Calculated properties

Calculations on Li3Tl in Fm-3m, cubic (at 3 GPa) with r²SCAN yield a volume of 16.6 Å³ per atom. In the lab, Li3Tl (Fm-3m) at ambient pressure shows a volume of 18.55 Å³/atom (diffraction).
Calculations on MoN2 in P-6m2, hexagonal (+1.5% biaxial strain in the (0001) plane) with r²SCAN yield a volume of 9.7 Å³ per atom.
Calculations on Nb2PdS4Se2 in C2/m, monoclinic with r2SCAN+D3(BJ) yield a volume of 20.1 Å³ per atom.
Calculations on Ba2InO4 in I4/mmm, tetragonal with LDA yield a volume of 16.1 Å³ per atom.
Calculations on AgPt8 in I4/mmm, tetragonal with GGA-PBEsol yield a volume of 15.2 Å³ per atom.
Calculations on delafossite AgAlO2 in R-3m with CHGNet 0.3.0 (machine-learned potential) yield a volume of 11.4 Å³ per atom. In the lab, AgAlO2 (P63/mmc) shows a volume of 11.09 Å³/atom (diffraction).
Calculations on LuNbSi in P4/nmm with r²SCAN yield a volume of 19.7 Å³ per atom.
Calculations on Pd8TeS in P-4 (-2.4% biaxial strain in the (001) plane) with r²SCAN yield a volume of 15.9 Å³ per atom.
With PET-OMAD-S (machine-learned potential), we obtain for AuMoZr2 in P4/mmm, tetragonal a volume of 18.7 Å³ per atom.
Calculations on Au2PdSn4 in R-3m, rhombohedral (+2% uniaxial strain along [0001]) with r2SCAN+SOC yield a volume of 23.0 Å³ per atom.
With GGA-PBEsol, we obtain for Hf2OZr2 in P-3m1, trigonal a volume of 18.2 Å³ per atom.
With HISS, we obtain for In2TaTi in P4/mmm, tetragonal a volume of 18.9 Å³ per atom.
Calculations on AlV4W in P4/mmm, tetragonal with HISS yield a volume of 13.7 Å³ per atom.
Calculations on AlCu2Ni in Pmm2, orthorhombic with BLYP yield a volume of 12.7 Å³ per atom.
With PBE0, we obtain for zinc-blende BP in F-43m a volume of 11.5 Å³ per atom. Measurements on it find a volume of 11.68 Å³/atom (diffraction).
Calculations on Ag2GaBSeS3 in P1 with HSE yield a volume of 19.6 Å³ per atom.
With B3LYP, we obtain for CGeSi8Sn2 in Cm, monoclinic a volume of 21.2 Å³ per atom.
Calculations on Cu2K2S4Th in C2/m, monoclinic (+1.5% biaxial strain in the (100) plane) with GGA-PBEsol yield a volume of 22.9 Å³ per atom.
With LDA, we obtain for RuZn2 in P4/mmm, tetragonal a volume of 16.2 Å³ per atom.
Calculations on HfOZr3 in Pm-3m, cubic with PET-OMAD-S (machine-learned potential) yield a volume of 18.0 Å³ per atom.
With GGA-PBEsol, we obtain for wurtzite MgTe in P63mc a volume of 33.4 Å³ per atom. Experimentally, it has a volume of 33.00 Å³/atom (diffraction).
With HSE, we obtain for CsH2KPt in R3m, rhombohedral a volume of 29.4 Å³ per atom.
Calculations on N4VW3 in Pm, monoclinic with PET-MAD-S 1.6 (machine-learned potential) yield a volume of 11.3 Å³ per atom.
With HSE, we obtain for Cr3Si in Pm-3n, cubic (-2.4% biaxial strain in the (110) plane) a volume of 10.7 Å³ per atom. As measured, unstrained Cr3Si (Pm-3n) has a volume of 11.81 Å³/atom (diffraction).